{"compound": "TiTa2C3", "space_group": "Immm", "method": "DFT (LDA)", "calculated energy band gap [eV]": 0.00}
{"compound": "Rh3NiAl4", "space_group": "P4/mmm", "method": "optB88-vdW", "calculated energy band gap [eV]": 0.00}
{"compound": "In2AlPSb2", "space_group": "P1", "method": "hybrid DFT (HSE06)", "calculated energy band gap [eV]": 0.97}
{"compound": "ZrTe", "space_group": "P4/nmm", "method": "HSE06+D3(BJ)", "calculated energy band gap [eV]": 0.00}
{"compound": "ordered SnS0.5Se1.5", "space_group": "P-3m1", "system": "keeping the Pt2SSe3 lattice", "method": "hybrid DFT (HSE06)", "calculated energy band gap [eV]": 0.41}
{"compound": "RbScTe2", "space_group": "R-3m", "system": "[1-100] axis strained uniaxially by -1%", "method": "TASK", "calculated energy band gap [eV]": 1.67}
{"compound": "AuPbAs", "space_group": "P3m1", "system": "keeping the AuSbAs lattice", "method": "DFT (PBEsol)", "calculated energy band gap [eV]": 0.00}
{"compound": "ordered Mg0.4Zn0.6S0.8Se0.2", "space_group": "R3m", "method": "optB88-vdW", "calculated energy band gap [eV]": 1.81}
{"compound": "Hf2N", "space_group": "R-3m", "method": "OFR2", "calculated energy band gap [eV]": 0.00}
{"compound": "beta-SeO2", "method": "DD-r2SCANH", "calculated energy band gap [eV]": 6.28}
{"compound": "ordered YTe0.5S0.5", "space_group": "P6_3/mmc", "method": "LAK", "calculated energy band gap [eV]": 0.00}
{"compound": "Hg5ZnS5Te", "space_group": "Cm", "system": "on the lattice of Pb5ZnS5Te", "method": "DFT (r2SCAN)", "calculated energy band gap [eV]": 0.23}
{"compound": "InGa2Sb3", "space_group": "I-4m2", "system": "at 3 gigapascals", "method": "r2SCANh", "calculated energy band gap [eV]": 0.91}
{"compound": "Al6P2As3Sb", "space_group": "Pmm2", "method": "HISS", "calculated energy band gap [eV]": 1.52}
{"compound": "Ca2Sn3O8", "space_group": "C2/m", "system": "[010] axis strained uniaxially by -1%", "method": "hybrid DFT (HSE06)", "calculated energy band gap [eV]": 4.36}
{"compound": "Sc2ZnGeO6", "space_group": "R-3", "method": "DD-RSH-CAM", "calculated energy band gap [eV]": 7.11}
{"compound": "GeSi2", "space_group": "P-3m1", "system": "at 1 GPa", "method": "WC", "calculated energy band gap [eV]": 0.40}
{"compound": "TaVMoRh", "space_group": "F-43m", "method": "DFT (LDA)", "calculated energy band gap [eV]": 0.00}
{"compound": "MgSiAsP", "space_group": "I2_12_12_1", "method": "hybrid DFT (HSE06)", "calculated energy band gap [eV]": 1.89}
{"compound": "ordered Cs0.5K0.5HS", "space_group": "Pm", "system": "(100) biaxial strain, ε_∥ = +2%, ε_⊥ = 0", "method": "evGW@r2SCAN", "calculated energy band gap [eV]": 6.34}
{"compound": "Ta3Mo3Sb2", "space_group": "R32", "system": "on the lattice of V3Mo3Sb2", "method": "HISS", "calculated energy band gap [eV]": 0.00}
{"compound": "beta-WO3", "space_group": "Pbcn", "system": "[100] axis strained uniaxially by +1%", "method": "hybrid DFT (HSE06)", "calculated energy band gap [eV]": 2.85, "experiment": "unstrained WO3 (phase not stated): band gap 2.8 eV (indirect, approximate)"}
{"compound": "alpha-cristobalite GeO2", "method": "hybrid DFT (HSE06)", "calculated energy band gap [eV]": 5.55, "experiment": "GeO2 (rutile, P42/mnm): band gap 4.68 eV (10 K, optical absorption)"}
{"compound": "PbSn4SeTe4", "space_group": "I4mm", "method": "HISS", "calculated energy band gap [eV]": 0.42}